Calculated properties

Formula  Space group  Theory  Result  experiment
Sm3PmCe2N6  C2/m, monoclinic  r2SCAN  ωp 2.36 eV; rms band velocity at the Fermi level 3.45 ×10⁵ m/s; product of resistivity and mean free path 35.4 ×10⁻¹⁶ Ω m²; minimum plasma frequency 2.14 eV; largest intraband plasma frequency 2.47 eV; product of resistivity and electron mean free path along the most favourable axis 32.2 ×10⁻¹⁶ Ω m²  -
GaIn2Pd4Y  R-3m, rhombohedral  r2SCAN  Fermi-level DOS projected onto Y 4d orbitals (per eV per Y atom) 0.61; Fermi-level DOS projected onto Pd 4d orbitals (per eV per Pd atom) 0.23; Fermi-level DOS projected onto In 5s orbitals (per eV per In atom) 0.092; Fermi-level DOS projected onto In 5p orbitals (per eV per In atom) 0.43; Fermi-level DOS projected onto Ga 4s orbitals (per eV per Ga atom) 0.093; Fermi-level DOS projected onto Ga 4p orbitals (per eV per Ga atom) 0.24  -
RhCdIO6  P-31c, trigonal  r2SCAN  Bader volume averaged over Cd sites 14.5 Å3; Bader volume averaged over Rh sites 11.8 Å3; Bader volume averaged over I sites 9.1 Å3; Bader volume averaged over O sites 12.7 Å3  -
Sr3PdIn3Ge2  P-62m  r2SCAN  electron occupation of the 4s subshell per germanium atom 1.5; centre of gravity of the occupied Ge 4s states with respect to the Fermi energy -7.96 eV; electron occupation of the 4p subshell per germanium atom 3.5; centre of gravity of the occupied Ge 4p states with respect to the Fermi energy -1.70 eV  -
BaAu6Ge  R-3m  r2SCAN  elastic stiffness constant C11 135 GPa; elastic stiffness constant C12 85.5 GPa; elastic stiffness constant C13 62.5 GPa; elastic stiffness constant C33 104 GPa; elastic stiffness constant C44 6.5 GPa; elastic stiffness constant C14 0.7 GPa  -
HfVGa  I4/mmm  r2SCAN  elastic stiffness constant C11 169 GPa; elastic stiffness constant C12 123 GPa; elastic stiffness constant C13 80.7 GPa; elastic stiffness constant C33 286 GPa; elastic stiffness constant C44 91.7 GPa; elastic stiffness constant C66 151 GPa  -
Cu2PtMn  I-4m2, tetragonal  r2SCAN  absolute local spin moment on Mn including SOC 3.92 μ_B  -
Ni20Ga3B6  Fm-3m  r2SCAN  unscreened plasma energy of the conduction electrons 2.98 eV; lowest plasmon frequency 19.56 eV; quasi-static Q_LSPR (−ε1/ε2) at 633 nm 0.30; total solar absorptance of an opaque surface 38 %; visible transmittance T_vis at a film thickness of 10 nm 29 %; mean imaginary part of the interband dielectric function from 800 to 2500 nm 57  -
LiMnH2P2O8  P2_12_12, orthorhombic  r²SCAN+U  net spin moment 0.29 μB/atom  -
AgAsOF4  P2_1/c, monoclinic  r2SCAN  cell volume per atom 13.0 Å³/atom  -
CeLaGeCl2  P3m1, trigonal  r²SCAN+rVV10 shifted to the HSE06 gap  calculated energy difference ΔE (absorption onset minus band gap) 0.42 eV; threshold energy for direct absorption of 10 per micrometer 1.35 eV; linear absorption coefficient (direct transitions, 589 nm) 29 per μm; photovoltaic efficiency limit of a 0.5 μm film from direct optical transitions 19.9 %  -
BiFeO3  P4mm  r²SCAN+U  pressure coefficient of the band gap dE_g/dP 8.0 meV/GPa; calculated bandgap volume deformation potential αV -0.78 eV; calculated dE_g^dir/d ln V 1.06 eV; logarithmic volume derivative of the magnetic moment 0.14; K 97.6 GPa  BiFeO3 (R3c): bulk modulus = 100 GPa (powder, synchrotron XRD in a diamond anvil cell at room temperature); BiFeO3 (phase not stated): pressure slope of the gap = -58 meV/GPa (bulk, low pressure, below about 3.4 GPa)
SrMn2Sb2  P-3m1  r²SCAN+rVV10  maximum spin moment within an atomic sphere 4.24 μ_B  -
RhYP  P-6m2, hexagonal  r2SCAN  Fermi-level DOS projected onto Y 4d orbitals (per eV per Y atom) 0.45; Fermi-level DOS projected onto Rh 4d orbitals (per eV per Rh atom) 0.60; Fermi-level DOS projected onto P 3p orbitals (per eV per P atom) 0.40  -
Sn3AlHf2  Amm2, orthorhombic  r2SCAN  Fermi-level DOS projected onto Hf 5d orbitals (per eV per Hf atom) 0.52; Fermi-level DOS projected onto Al 3p orbitals (per eV per Al atom) 0.14; Fermi-level DOS projected onto Sn 5s orbitals (per eV per Sn atom) 0.015; Fermi-level DOS projected onto Sn 5p orbitals (per eV per Sn atom) 0.11  -
IrSrO3  Cmcm, orthorhombic  r2SCAN  K/μ 2.05; longitudinal speed of sound 5.67 km/s; speed of sound (transverse waves) 3.08 km/s; mean acoustic wave velocity 3.44 km/s; θD 443 K; κ_min 1.2 W/mK  -
AcVO4  I41/amd  r2SCAN  hole effective mass mh* in the (001) plane 1.8 m0; mh* along c 2.6 m0  -
Ru2CoSr6O12  C2/m, monoclinic  r²SCAN+U  maximum spin moment within an atomic sphere 2.61 μ_B  -
InSrBa2  I-4, tetragonal  r2SCAN  electron occupation of the 5p subshell per barium atom 6.0; centre of gravity of the occupied Ba 5p states with respect to the Fermi energy -14.52 eV; electron occupation of the 5s subshell per indium atom 1.7; centre of gravity of the occupied In 5s states with respect to the Fermi energy -4.94 eV; electron occupation of the 5p subshell per indium atom 3.5; centre of gravity of the occupied In 5p states with respect to the Fermi energy -0.79 eV  -
Np2ZnCaO8  Cmmm, orthorhombic  r2SCAN  E_f -2.86 eV atom⁻¹  -
Y8CO4N3  R-3m  r2SCAN  optical absorption per unit volume of a small spherical particle in water between 400 and 700 nm 26 μm²/μm³; optical absorption per unit volume of a small spherical particle in water between 700 and 1350 nm 29 μm²/μm³  -
WO5P  Pna2_1, orthorhombic  r²SCAN+U  Bader volume averaged over W sites 9.7 Å3; Bader volume averaged over P sites 2.7 Å3; Bader volume averaged over O sites 16.0 Å3  -
Np3Te4  I-43d, cubic  r²SCAN+rVV10  calculated VBM-to-CBM gap of the insulating spin channel 1.90 eV  -
C8H16CoO12  P-1, triclinic  r²SCAN+U+rVV10  antiferromagnetic-to-paramagnetic transition temperature 0.074 K; mean-field ordering temperature 0.65 K; paramagnetic Curie temperature θp -0.65 K; bandwidth of the spin-wave dispersion 0.10 meV; fastest spin-wave speed 0.050 km/s  -